| crystal | symmetry | case | functional | remark | computed energy gap [eV] | expt. |
|---|---|---|---|---|---|---|
| PtAu | P4/nmm | 4 + 4 superlattice | WC+SOC | - | 0.00 | Au0.5Pt0.5 (alloy): band gap 0 eV (metallic, no gap) |
| Mg$_2$ZnS$_2$Se | No. 36 | - | DFT (r2SCAN) | - | 3.38 | - |
| Ga$_4$BSb$_5$ | No. 119 | - | HSEsol | - | 0.45 | - |
| Ti3SnC | Pm-3m | - | hybrid DFT (HSE06) | - | 0.00 | - |
| La2O2Te | I4/mmm | +1.5% uniaxial strain along [110] | hybrid DFT (HSE06) | - | 2.73 | - |
| BiGaF6 | R-3 | on the lattice of BiInF6 | hybrid DFT (HSE06) | doubtful: a control may not isolate what it is meant to, or may not be quite as described | 5.78 | - |
| La$_2$GaTe | No. 123 | - | HISS | - | 0.00 | - |
| HfZrAl | No. 194 | - | hybrid DFT (HSE06) | - | 0.00 | - |
| HfTiNbAu | No. 99 | - | PBEsol+SOC | - | 0.00 | - |
| WO$_3$ | No. 221 | +1.2% isotropic strain within the (111) plane | hybrid DFT (HSE06) | - | 1.70 | WO3 (P21/c): band gap 2.7 eV (n-type) |
| KLi$_2$SeCl | No. 107 | - | RS-DDH | - | 4.80 | - |
| ScV$_2$N | No. 65 | - | hybrid DFT (HSE06) | - | 0.00 | - |
| K$_2$H$_2$S | No. 15 | - | GW (G0W0@r2SCAN) | - | 6.15 | - |
| Ba$_2$ZnO$_2$ClBr | No. 107 | - | DFT-LDA | - | 1.35 | - |
| rhombohedral LaAlO$_3$ | No. 167 | +2.4% biaxial strain in (10$\bar{1}$0), no Poisson relaxation | hybrid DFT (HSE06) | - | 5.23 | unstrained LaAlO3 (perovskite, R-3c): band gap 5.6 eV |
| Zr$_2$SnS$_2$Se$_4$ | No. 156 | +2.4% axial strain in the [11$\bar{2}$0] direction | r2SCAN+rVV10 | - | 0.50 | - |
| BeZn$_2$CdSeTe$_3$ | No. 6 | external pressure of 4 GPa | HSE12 | - | 2.22 | - |
| cinnabar-type HgSe | - | -1.5% isotropic strain within the (11$\bar{2}$0) plane | HSE06+D3(BJ) | - | 1.19 | unstrained HgSe (F-43m): band gap 0.0 eV (zero-gap material) |
| InAlP$_2$ | No. 115 | +3% isotropic strain within the (100) plane | hybrid DFT (HSE06) | - | 1.83 | Al0.5In0.5P (alloy, F-43m): smallest direct gap 2.69 eV (film, 5 K) |
| AlPd3 | R-3m | - | DFT (r2SCAN) | - | 0.00 | - |
| LaO$_2$ | No. 38 | - | r2SCAN0 | - | 5.34 | - |
| Na$_4$Ag$_2$Br$_3$Cl$_3$ | No. 38 | - | DSH | - | 5.03 | - |
| cubic perovskite BaMoO$_3$ | No. 221 | uniaxial ε_[001] = +1%, ε$_⊥$ = 0 | DFT (r2SCAN) | - | 0.00 | - |
| Pb4SnS3Se2 | Imm2 | -3% biaxial strain in the (100) plane | DFT (PBEsol) | - | 0.00 | - |
| ZrPtGe | P63mc | - | hybrid DFT (HSE06) | - | 0.00 | - |
| Ca$_3$CdF$_8$ | No. 221 | - | hybrid DFT (HSE06) | - | 7.20 | - |
| CuGaSeS | No. 9 | - | r2SCAN+D3(BJ)-ATM | - | 0.96 | CuGaSeS (I-42d): optical gap 1.92 eV (absorption) |
| Be2SnZn2Se5 | Imm2 | - | HISS | - | 0.98 | - |
| Cs2AsBr5 | I4mm | - | DFT (r2SCAN) | - | 2.88 | - |
| Fr5CuO2Te | P4/mmm | - | hybrid DFT (HSE06) | - | 1.46 | - |
| Fe$_8$Ga$_2$AlZn | No. 2 | - | optB88-vdW | - | 0.00 | - |
| Sr$_2$Au | No. 140 | - | HISS | - | 0.00 | - |